{"compound": "LiClO₄", "space_group": "Pnma", "method": "DFT (r2SCAN)", "volume [Å³/atom]": 12, "expt.": "volume = 12.05 Å³/atom (diffraction)"}
{"compound": "CsHgBrCl₂", "space_group": "P3₂21", "method": "r²SCAN+rVV10, averaged at 300 K", "mean hole mass [mₑ]": 1.38}
{"compound": "LiScS₂", "space_group": "I4₁/amd", "method": "DFT (r2SCAN)", "net magnetic moment [μB/atom]": 0.0}
{"compound": "Be(OH)F", "space_group": "Pna2₁", "system": "gap: G0W0, wavelength: 157, thickness: 500", "method": "r²SCAN+rVV10 with independent particles and G0W0's gap, at long wavelengths", "long-wave refractive index by independent particles": 1.41, "long-wave birefringence by independent particles": 0.027}